DFT results

Calculations on Cu2GaScS4 (I-42m) (on the lattice of Cu2GaAlS4) with PBEsol (remark: without LO-TO splitting) yield a highest optical phonon frequency at Γ of 407 1/cm.

Calculations on CsAgO2 (Pmmm) with vdW-DF-C09 (remark: doubtful: it relaxed to a cell whose proportions differ from the given one's by over 8%; without LO-TO splitting) yield a highest optical phonon frequency at Γ of 538 1/cm.

With PBEsol, we obtain for Ba2Te2SeS (P1) (+2.4% biaxial strain in the (001) plane, other dimensions held) (remark: without LO-TO splitting) a highest optical phonon frequency at Γ of 225 1/cm.

With HSE06, we obtain for In5P4Sb (Cm) (remark: without LO-TO splitting) a highest optical phonon frequency at Γ of 334 1/cm.

Calculations on ZnGePAs (R3m) with PBEsol (remark: without LO-TO splitting) yield a highest optical phonon frequency at Γ of 367 1/cm.

With r2SCAN, we obtain for Zn2Ga3AlO8 (R-3m) (remark: without LO-TO splitting) a highest optical phonon frequency at Γ of 725 1/cm.

Calculations on MgNi2Al (Fm-3m) with PBEsol (remark: without LO-TO splitting) yield a highest optical phonon frequency at Γ of 349 1/cm.

With HISS, we obtain for Y2C electride (remark: without LO-TO splitting) a highest optical phonon frequency at Γ of 415 1/cm.

Calculations on Ga4Al3P3Sb4 (R3m) (+4.5% shear strain between [0001] and [1-100]) with PBEsol (remark: without LO-TO splitting) yield a highest optical phonon frequency at Γ of 422 1/cm.

With r2SCAN, we obtain for Mg4Sb2O (I4/mmm) (remark: without LO-TO splitting) a highest optical phonon frequency at Γ of 372 1/cm.

With PBEsol, we obtain for LuPt2Si2 (I4/mmm) (remark: without LO-TO splitting) a highest optical phonon frequency at Γ of 491 1/cm.

With HSE06, we obtain for Sn4AsI5 (C2/m) (remark: without LO-TO splitting) a highest optical phonon frequency at Γ of 151 1/cm.

Calculations on Al2TaC3 (P-3m1) (-2% biaxial strain in the (10-10) plane) with PBEsol (remark: without LO-TO splitting) yield a highest optical phonon frequency at Γ of 689 1/cm.

Calculations on PbNi2Sn2O7 (I4/mmm) (on the lattice of BaNi2Sn2O7) with HSE06 (remark: without LO-TO splitting) yield a highest optical phonon frequency at Γ of 778 1/cm.

Calculations on Bi2Te3 (R-3c) with r2SCAN (remark: without LO-TO splitting) yield a highest optical phonon frequency at Γ of 126 1/cm. Measurements on Bi2Te3 (rhombohedral, R-3m) find a highest zone-centre phonon of 133 cm⁻¹ (300 K, Raman).

With HSE06, we obtain for MoFe3Si2 (P4/mmm) (-0.8% uniaxial strain along [001]) (remark: without LO-TO splitting) a highest optical phonon frequency at Γ of 490 1/cm.